With HSE06@PBE, we obtain for hexagonal La2O2S (under biaxial strain of +1.6% in the (0001) plane) a calculated smallest valence-to-conduction band gap at the same k-point of 4.869 eV. Calculations on trigonal As2CaMg2 [P-3m1, trigonal] (+1.5% biaxial strain in (0001), no Poisson relaxation) with PBEsol yield a calculated smallest valence-to-conduction band gap at the same k-point of 1.376 eV. With r2SCAN+D3(BJ), we obtain for rhombohedral Ga2SSe [R3m, rhombohedral] a calculated smallest valence-to-conduction band gap at the same k-point of 1.607 eV. Calculations on tetragonal MgO3Zn2 [I4/mmm, tetragonal] (uniaxial [001] strain of -2.25%, laterally clamped) with HSE06 yield a calculated smallest valence-to-conduction band gap at the same k-point of 4.672 eV. Measurements on MgO3Zn2 (alloy, P63mc) find a band gap of 3.99 eV (film, optical transmission). With HSE06, we obtain for pyrite FeS2 a calculated smallest valence-to-conduction band gap at the same k-point of 1.860 eV. With r2SCAN, we obtain for trigonal C2HfSi [P3m1, trigonal] (ε_[1-100] = -0.8%, uniaxial) a calculated smallest valence-to-conduction band gap at the same k-point of 1.426 eV. Calculations on rock-salt PbS (under biaxial strain of +2.4% in the (001) plane) with B3LYP yield a calculated smallest valence-to-conduction band gap at the same k-point of 1.582 eV. In experiments on unstrained PbS (rocksalt, Fm-3m), the smallest direct gap is 0.41 eV (300 K). With GW (G0W0 from PBE), we obtain for cubic KO3Ta [Pm-3m, cubic] a calculated smallest valence-to-conduction band gap at the same k-point of 4.105 eV. Experiment gives KO3Ta (Pm-3m) a smallest direct gap of 4.35 eV (single crystal, spectroscopic ellipsometry). With WC, we obtain for rock-salt BaS (3 GPa) a calculated smallest valence-to-conduction band gap at the same k-point of 2.126 eV. Measurements on BaS (NaCl structure, Fm-3m) at ambient pressure find a smallest direct gap of 3.94 eV (2 K, at X). With r2SCAN, we obtain for tetragonal CdHgSe2 [P-4m2, tetragonal] (remark: doubtful: the gap is so narrow that the bands may be crossed or inverted) a calculated smallest valence-to-conduction band gap at the same k-point of 0.134 eV. Calculations on trigonal GaN3ScY [P3m1, trigonal] (under biaxial strain of -2.25% in the (0001) plane) with LDA yield a calculated smallest valence-to-conduction band gap at the same k-point of 1.553 eV. With LDA, we obtain for tetragonal Al2BP3 [I-4m2, tetragonal] (ε_[100] = -0.5%, uniaxial) a calculated smallest valence-to-conduction band gap at the same k-point of 0.867 eV. With PBEsol, we obtain for rock-salt MgSe [Fm-3m, cubic] a calculated smallest valence-to-conduction band gap at the same k-point of 2.503 eV. In the lab, MgSe (zincblende, F-43m) shows a band gap of 4.0 eV. Calculations on wurtzite GaN [P63mc] (-1% uniaxial strain along [0001]) with PBEsol yield a calculated smallest valence-to-conduction band gap at the same k-point of 1.950 eV. When unstrained GaN (P63mc) is measured, the band gap is 3.39 eV (bulk). Calculations on rock-salt CaSe with GW (G0W0 from PBEsol) yield a calculated smallest valence-to-conduction band gap at the same k-point of 4.569 eV. Experiment gives it a smallest direct gap of 4.9 eV (NaCl structure, 2 K, at X). Calculations on carobbiite (FK) with PBEsol yield a calculated smallest valence-to-conduction band gap at the same k-point of 6.186 eV. When it is measured, the band gap is 10.7 eV (rocksalt).